{"compound": "CuTaRuCo₅", "space_group": "Pmm2", "system": "lattice fixed to that of TiTaRuCo₅", "method": "DFT-PBEsol", "magnetic moment per atom [μB per atom]": 0.84}
{"compound": "alpha-Fe", "system": "uniaxial strain ε = +1.5% along [110]", "experiment": "unstrained Fe (bcc, Im-3m): ordered moment 2.22 μB (for Fe, polarised neutron diffraction)", "method": "DFT-PBEsol", "density of states at the Fermi level [states/eV per atom]": 0.961, "average band velocity magnitude at E_F [10⁵ m/s]": 4.108, "DOS spin polarization near E_F [%]": 50.21, "maximum atom-resolved spin moment [μB]": 2.174, "σ (uniaxial, tension positive) [GPa]": 3.854}
{"compound": "Cd₂VAsO₇", "space_group": "C2/m", "system": "C2/m atomic arrangement with 100% mixed pairs", "method": "PBEsol+U", "remark": "doubtful: it includes the strain energy of another functional's geometry", "energy per atom referenced to the Cm atomic arrangement [meV/atom]": 0.287}
{"compound": "GeBi₂Te₄", "space_group": "R-3m", "system": "-1% biaxial strain parallel to (0001)", "method": "rVV10", "wavenumber of the lowest-lying optical phonon at the Brillouin zone centre (negative if imaginary) [cm-1]": 28.22}
{"compound": "Hg₂SnS₃", "space_group": "P-3m1", "method": "PET-OMat-S (machine-learned potential)", "G_H [GPa]": 12.43, "E_Hill [GPa]": 34.88, "single-crystal elastic constant C11 [GPa]": 84.91, "single-crystal elastic constant C12 [GPa]": 50.01, "single-crystal elastic constant C13 [GPa]": 46.96, "single-crystal elastic constant C33 [GPa]": 84.22}
{"compound": "elpasolite (K₂NaAlF₆)", "system": "-1.5% biaxial strain parallel to (111)", "experiment": "unstrained K2NaAlF6 (Fm-3m): volume 13.36 Å³/atom (diffraction)", "method": "PET-MAD-S 1.6 (machine-learned potential)", "V/N [Å3/atom]": 13.0}
{"compound": "Ge₅Si₂C", "space_group": "P3m1", "system": "uniaxial strain ε = -3% along [11-20]", "method": "DFT-PBEsol", "V/N [Å3/atom]": 19.1}
{"compound": "Sr2TiIrO6", "space_group": "P4/mmm", "method": "TPSS", "V/N [Å3/atom]": 12.3}
{"compound": "ScTe", "space_group": "Fm-3m", "method": "DFT-PBE", "remark": "without LO-TO splitting", "maximum zone-center phonon frequency (no LO-TO splitting) [cm-1]": 194}
{"compound": "AsSb₃Se₃Te₃", "space_group": "Cm", "system": "at 4 GPa", "method": "PBE+D3(BJ)", "lattice constant a [Å]": 14.11, "unit cell dimension b [Å]": 3.955, "unit-cell edge length c [Å]": 9.164, "mass per unit volume [g/cm³]": 6.890, "average nearest-neighbor distance ⟨d_NN⟩ [Å]": 2.703, "shortest center-to-vertex distance in the As coordination polyhedron [Å]": 2.566}
{"compound": "CaMgH₄", "space_group": "P2₁/m", "system": "(010)-plane biaxial strain: -2.25%, cell clamped out of plane", "method": "HSE06@PBE", "computed band gap E_g [eV]": 3.29}
{"compound": "ordered Nb₀.₅Ta₀.₅C", "space_group": "P4/mmm", "method": "AM05", "wavenumber of the lowest-lying optical phonon at the Brillouin zone centre (negative if imaginary) [cm-1]": 183.1}
{"compound": "Hf₂Nb₃N₅", "space_group": "R-3m", "method": "PET-MAD-S 1.6 (machine-learned potential)", "G_H [GPa]": 105.4, "E_Hill [GPa]": 274.6, "single-crystal elastic constant C11 [GPa]": 361.1, "single-crystal elastic constant C12 [GPa]": 144.3, "single-crystal elastic constant C13 [GPa]": 183.8, "single-crystal elastic constant C33 [GPa]": 337.4}
{"compound": "Ca₃CTe", "space_group": "Pm-3m", "system": "uniaxial strain ε = -0.75% along [001]", "method": "PET-MAD-S 1.6 (machine-learned potential)", "wavenumber of the lowest-lying optical phonon at the Brillouin zone centre (negative if imaginary) [cm-1]": 87.30}
{"compound": "SnGeO4", "space_group": "P-421m", "method": "DFT-PBE", "E_form [eV/atom]": -1.59}
{"compound": "V3Co2NiSi3", "space_group": "P3m1", "system": "-0.8% uniaxial strain along [1-100]", "method": "MACE-MPA-0 (machine-learned potential)", "total energy per atom referenced to zero strain [meV/atom]": 0.354, "σ (uniaxial, tension positive) [GPa]": -1.047}